First-principles data

DFT (PBEsol) run on titanium zinc indium carbide (Ti₄ZnInC₂) (P-6m2, no. 187) finished: intrinsic resistivity at 300 K = 28.0 μΩ·cm
r2SCAN meta-GGA run on indium aluminum nitride (InAlN₂) (Pmn2₁, no. 31), +1.6% uniaxial deformation along [010] finished: cell parameter a = 3.278 Å, lattice parameter b = 5.955 Å, c-axis lattice parameter = 5.255 Å, D_calc = 5.497 g/cc, mean NN distance = 1.953 Å, smallest first-neighbour distance of nitrogen = 1.875 Å
WC run on CuAu-ordered copper aluminium disulphide finished: theoretical minimum vertical band gap = 1.411 eV [experiment: CuAlS2 (chalcopyrite, I-42d): band gap = 3.5 eV]
MACE-MPA-0 (machine-learned potential) run on potassium calcium antimonide (KCa₄Sb₃) (P4/mmm, no. 123) finished: C11 = 36.51 GPa, C12 = 12.07 GPa, C13 = 8.29 GPa, C33 = 31.86 GPa, C44 = -9.03 GPa
HSE06 hybrid DFT run on Ni5As (Cmmm) finished: density of states within about 0.2 eV of the Fermi energy = 0.280 states/eV per atom, spin polarisation in the vicinity of the Fermi level = -10.82 %, highest spin moment of any atom = 0.963 μB
RS-DDH run on AlSb (aluminium antimonide), -1% uniaxial deformation along [110] finished: theoretical minimum vertical band gap = 1.926 eV [experiment: unstrained AlSb (F-43m): smallest direct gap = 2.27 eV (300 K)]
PET-OMat-S (machine-learned potential) run on SrF₂ (strontium difluoride) (P4₂/mnm, no. 136) finished: E − E_fluorite = 86.16 meV atom⁻¹
WC run on HgTl₂SiSe₄ (I-42m, no. 121) finished: theoretical minimum vertical band gap = 0.843 eV
HSE06 hybrid DFT run on TiNi3 (Fmmm) finished: density of states within about 0.4 eV of the Fermi energy = 0.450 states/eV per atom
TASK run on Co-Pd-Ag-In compound CoPdAg₂In (P3m1, no. 156), +1.6% (0001) biaxial strain finished: density of states within about 0.2 eV of the Fermi energy = 0.487 states/eV per atom, spin polarisation in the vicinity of the Fermi level = -31.11 %, highest spin moment of any atom = 2.210 μB
r²SCAN+D3(BJ)-ATM run on orthorhombic lanthanum scandium oxide (Pnma, no. 62), -1.2% uniaxial deformation along [010] finished: εs = 28.5 [experiment: unstrained LaScO3 (Pnma): static permittivity = 30 (298 K)]
DFT (PBEsol) run on BaTe₃ (barium tritelluride) (Cmcm, no. 63) finished: atomic volume = 38.3 A^3/atom
PET-OMat-S (machine-learned potential) run on iron nickel telluride (FeNi₂Te₄) (C2/m, no. 12), at 7.5 gigapascals finished: atomic volume = 18.6 A^3/atom
PET-MAD-S 1.6 (machine-learned potential) run on Ga₅PAs₄ (I-4m2, no. 119), -1.6% (001) biaxial strain finished: lowest optical phonon frequency at Γ (imaginary shown as negative) = 62.20 cm^-1
rev-vdW-DF2 run on Hf₂CAs (P6₃/mmc, no. 194) finished: formation energy from the elements = -1.10 eV/atom
BEEF-vdW run on Si₂CSn (Fmm2, no. 42), +3% biaxial (010) strain at constant perpendicular cell length finished: E_strained − E_unstrained = 21.94 meV atom⁻¹, direction-averaged in-plane stress σip (positive for tension) = 5.754 GPa
DFT (PBEsol) run on Sn₂GeSi (C2, no. 5) finished: density of states within about 0.2 eV of the Fermi energy = 0.020 states/eV per atom, GH = 34.92 GPa, E_Hill = 86.97 GPa, Poisson's ratio (Hill) = 0.245, Vickers hardness (empirical model) = 5.273 GPa, longitudinal wave velocity of the polycrystalline aggregate = 4.496 km s⁻¹
r2SCAN meta-GGA run on Ti-Sn compound Ti₂Sn (P6₃/mmc, no. 194), -1.5% (0001) biaxial strain finished: out-of-plane strain normal to (0001) = 0.544 %
rSCAN run on Mg3BN3 (P4/mmm), -2.4% uniaxial strain along [110] finished: atomic volume = 10.5 A^3/atom [experiment: unstrained Mg3BN3 (P63/mmc): volume = 12.46 Å³/atom (diffraction)]
HSE06 hybrid DFT run on ScCu2Sn3 (P6/mmm), on the lattice of ScCu2Al3 (remark: without LO-TO splitting) finished: highest phonon wavenumber at q = 0 (without LO–TO splitting) = 402 cm^-1
GAM run on niobium zirconium titanium nitride (NbZr₂TiN₄) (Pmm2, no. 25) finished: atomic volume = 11.2 A^3/atom
vdW-DF run on AsTaO₄ (Cmc2₁, no. 36) finished: formation energy from the elements = -2.19 eV/atom
SCAN run on magnesium nickel phosphide (MgNiP) (P-6m2, no. 187) finished: density of states within about 0.2 eV of the Fermi energy = 0.382 states/eV per atom, average Fermi velocity = 7.282 10⁵ m/s
DD-PBE0 run on theta-aluminum(III) oxide, +2.4% uniaxial deformation along [100], cell otherwise fixed finished: theoretical Eg = 7.77 eV [experiment: unstrained Al2O3 (θ, C2/m): band gap = 7.4 eV]